Simulation summary

| Compound | Symmetry | Case | experimental value | Method | Cell volume per atom [Å³ per atom] |
|---|---|---|---|---|---|
| Ba2NF | P-3m1, trigonal | - | - | GGA-PBE | 23.1 |
| TaWSSe3 | P3m1, trigonal | - | - | PBE+D3(BJ) | 19.9 |
| chalcopyrite ZnGeAs2 | - | biaxially strained by +4.5% in the (001) plane | unstrained ZnGeAs2 (I-42d): volume 22.40 Å³/atom (diffraction) | SevenNet-l3i5 (machine-learned potential) | 24.3 |
| Cd3ZnS4 | P3m1 | - | - | r²SCAN | 24.0 |